Ge3Si in Cm, +1.5% biaxial strain in the (001) plane
functional: GGA-PBEsol
mean atomic volume: 23 Å^3/atom

BaNb3O9Sr2 in P4/mmm, +0.8% (110) biaxial strain
functional: PET-OMat-S (machine-learned potential)
mean atomic volume: 14 Å^3/atom

aluminum chloride in C2/m, +2.4% (001) biaxial strain
functional: PBE+D3
mean atomic volume: 24 Å^3/atom
measured: unstrained AlCl3 (C2/m): volume = 22.09 Å³/atom (diffraction)

Cr3Si4Ta in R3, +2% uniaxial deformation along [0001]
functional: GGA-PBEsol
mean atomic volume: 13 Å^3/atom

TaW6 in C2/m, -3.6% (001) biaxial strain
functional: GFN1-xTB (tight binding)
mean atomic volume: 16 Å^3/atom

rock-salt potassium fluoride, -1% uniaxial deformation along [001]
functional: revPBE+D3(BJ)
mean atomic volume: 19 Å^3/atom
measured: unstrained KF (Fm-3m): volume = 19.11 Å³/atom (diffraction)

CoInNb2S2 in Pm, +3% (001) biaxial strain
functional: GGA-PBE
mean atomic volume: 17 Å^3/atom

ordered Ta0.75Nb0.25C in Cmmm, -1% uniaxial deformation along [010]
functional: GGA-PBE
mean atomic volume: 11 Å^3/atom

S3SeWZr in P3m1, -1.2% (0001) biaxial strain
functional: GFN1-xTB (tight binding)
remark: doubtful: it relaxed to a cell whose proportions differ from the given one's by over 8%
mean atomic volume: 19 Å^3/atom

ordered Sc0.5Al0.5N in R-3m
functional: GGA-PBEsol
mean atomic volume: 10 Å^3/atom

Se5TeZn6 in P3m1
functional: PET-OMat-S (machine-learned potential)
mean atomic volume: 25 Å^3/atom

ordered Si0.5Ge0.25Sn0.25 in R3m, +2.4% uniaxial deformation along [1-100]
functional: rSCAN
mean atomic volume: 25 Å^3/atom